Q: What does revTPSS give for antifluorite Be2B (space group Fm-3m)?
A: The volume per atom is 7.9 Å^3/atom.
When it is measured, the volume is 8.49 Å³/atom (diffraction).

Q: What does vdW-DF-cx give for delafossite CuLaO₂ (space group R-3m)?
A: The formation energy from the elements is -2.36 eV atom⁻¹.

Q: What does r2SCAN+rVV10 give for Bi2I4O13 (space group P212121)?
A: The theoretical E_gap is 3.43 eV.

Q: What does PBE+D3 give for monoclinic TaInO₄?
A: The isotropic shear modulus is 69.4 GPa, the effective isotropic Young modulus Y is 184 GPa, the aggregate Poisson's ratio is 0.323, the c11 is 248 GPa, the c12 is 144 GPa and the c13 is 142 GPa.

Task: estimate the B3LYP result for SbSBr (space group Pnma) (remark: it relaxed far from the starting structure).
Answer: volume per atom 37.6 Å^3/atom
Experiment gives it a volume of 26.01 Å³/atom (diffraction).

Q: What does r²SCAN give for Ba₂B₁₀O₁₇ (space group P-1)?
A: The length of lattice vector a is 6.731 Å, the lattice parameter b is 9.927 Å, the unit cell dimension c is 10.104 Å, the unit-cell parameter α is 76.13 °, the β is 82.76 ° and the interaxial angle gamma is 72.89 °.

Task: estimate the LAK result for CsCl-type PtSc.
Answer: length of lattice vector a 3.318 Å
When it is measured, a = 3.27 Å (CsCl type).

Q: What does r2SCAN+rVV10 give for rock-salt EuS?
A: The c33 is 152 GPa, the c44 is 29.9 GPa and the c66 is 29.9 GPa.
In the lab, EuS (Fm-3m) shows a C44 of 27.3 GPa (cubic, 77 K).

Q: What does B3LYP give for gamma-Sn₃N₄ (structure from r2SCAN relaxation)?
A: The theoretical min. direct gap is 1.93 eV.
Experimentally, Sn3N4 (Fd-3m) has a band gap of 1.55 eV (γ, spinel).

Q: What does BEEF-vdW give for epsilon-CoSi?
A: The formation energy from the elements is -0.55 eV atom⁻¹.
Measurements on it find a formation enthalpy of -0.52 eV/atom (FeSi type).

Q: What does GGA-PBE give for rock-salt PbTe (remark: of the electrons alone, at long wavelengths)?
A: The refr. index is 5.15 and the birefringence is 0.000.
Measurements on PbTe (Fm-3m) find a refractive index of 5.63 (high-frequency optical limit).

Task: estimate the DD-r2SCANH result for ZnErCsTe₃ (space group Cmcm) (geometry: r2SCAN-rVV10) (remark: 4f levels left out).
Answer: theoretical min. direct gap 2.56 eV
Experiment gives it a band gap of 2.12 eV (orthorhombic, approximate).